According to LDA, ZrSiGe in F222 (constrained to the TiSiGe lattice) has a density of electronic states g(E) within roughly 0.2 eV on either side of the Fermi level of 0.312 states/eV per atom. According to PBE+D3(BJ), WMoS2Se2 in P3m1 (-1% uniaxial strain parallel to [11-20]) (remark: doubtful) has an effective mass of electrons of 0.51 m₀. According to PBE, lanthanum orthoniobate (LaNbO4) in I4_1/a (+3% shear deformation between [110] and [001]) has a calculated bandgap energy of 4.12 eV. Experimentally, LaNbO4 (C2/c) has an optical gap of 4.35 eV (from a fit that allows for excitons, at an unstated temperature, by diffuse reflectance, on a powder). According to GLLB-SC, double perovskite cesium sodium indium chloride ((001) plane strained biaxially by +0.8%) has an effective mass of electrons of 0.57 m₀. At the PBEsol level, GeSi5 in Imm2 shows a calculated smallest valence-to-conduction band gap at the same k-point of 0.919 eV. At the SevenNet-l3i5+D3(BJ) (machine-learned potential) level, Ge5SnN8 in R-3m shows a formation energy of -0.06 eV per atom. At the PBEsol level, Zr4O7Te in Pmm2 shows a lattice constant a of 3.494 Å, a length of lattice vector b of 3.769 Å, a unit-cell parameter c of 12.81 Å, a ρ of 5.950 g cm⁻³ and an average nearest-neighbor distance ⟨dNN⟩ of 2.106 Å. At the PBE level, AgNiCu2 in P4mm (on the lattice of CoNiCu2) (remark: doubtful) shows a density of electronic states g(E) within roughly 0.2 eV on either side of the Fermi level of 0.448 states/eV per atom. At the PBEsol level, Co2Ni2Al3 in R-3m ((0001) plane strained biaxially by +1.2%) shows a lattice constant a of 2.680 Å, a unit-cell parameter c of 41.48 Å, a ρ of 6.107 g cm⁻³, an average nearest-neighbor distance ⟨dNN⟩ of 2.454 Å, a largest Co–ligand distance in the first coordination shell of 2.680 Å and a strain along the (0001) plane normal of -0.613 %. According to PET-MAD-S 1.6+D3(BJ) (machine-learned potential), 1T-hafnium(IV) sulfide in P-3m1 ((0001) plane strained biaxially by -3%, remaining dimensions unchanged) (remark: without LO-TO splitting) has a maximum zone-center phonon frequency (no LO-TO splitting) of 339 cm^-1. When unstrained HfS2 (P-3m1) is measured, the highest zone-centre phonon is 338 cm⁻¹ (Raman at room temperature). According to PW91, ordered HgS0.6Se0.4 in R3m ((0001) plane strained biaxially by +2%) has a calculated bandgap energy of 0.00 eV. According to SCAN, GaAlP2 in P3m1 has a cell volume per atom of 20.3 A^3/atom. According to PBE, magnesium silicon nitride (MgSiN2) in R3m ((0001) plane strained biaxially by +3%) has a lattice constant a of 3.191 Å, a unit-cell parameter c of 15.82 Å, a ρ of 2.870 g cm⁻³, an average nearest-neighbor distance ⟨dNN⟩ of 1.816 Å, a shortest Si–neighbor distance in the first coordination shell of 1.653 Å and a largest Si–ligand distance in the first coordination shell of 1.653 Å. Measurements on unstrained MgSiN2 (Pna21) find a density of 3140 kg/m³ (ceramic, 300 K). According to PBE, a nanosheet of LaOBiS2 (biaxial in-plane strain ε = -1.6%) has a CBM depth below vacuum of 4.26 eV. According to PBE, SnGe2Se3 in Cm ((001) plane strained biaxially by +1.6%, remaining dimensions unchanged) has an average nearest-neighbor distance ⟨dNN⟩ of 2.689 Å, a shortest Se–neighbor distance in the first coordination shell of 2.615 Å and a largest Se–ligand distance in the first coordination shell of 3.258 Å. At the PBE+D3(BJ) level, Ga4TeSe3 in P3m1 (-1.5% uniaxial strain along [1-100]) shows a cell volume per atom of 25.7 A^3/atom. At the PBE level, wurtzite cuprous hydride ((10-10) plane strained biaxially by -1%) (remark: without LO-TO splitting) shows a maximum zone-center phonon frequency (no LO-TO splitting) of 1155 cm^-1. According to WC, Sc3Ga2Al3N8 in Cm (remark: doubtful: it includes the strain energy of another functional's geometry) has a formation energy of -1.26 eV per atom. According to PBE, sodium trifluoromanganate (NaMnF3) in Pm-3m has an effective mass of electrons of 0.55 m₀. At the r2SCAN level, CuAu2AgSn4 in P2/m shows a calculated bandgap energy of 0.00 eV. At the PBEsol level, C15 HfZn2 in Fd-3m shows a density of electronic states g(E) within roughly 0.2 eV on either side of the Fermi level of 1.145 states/eV per atom, a G_VRH of 63.70 GPa, an E_Hill of 163.3 GPa, a C11 of 207.5 GPa, a C12 of 83.29 GPa and a C44 of 64.78 GPa. At the PET-OMAD-S (machine-learned potential) level, In2Ga3AuBi6 in P3m1 shows a cell volume per atom of 33.7 A^3/atom. At the HSE06@PBE level, wurtzite lithium fluoride shows a calculated bandgap energy of 9.68 eV. In experiments on LiF (Fm-3m), the band gap is 14.2 eV. At the PBE level, β-GaAlO3 in C2/m shows an effective mass of electrons of 0.31 m₀.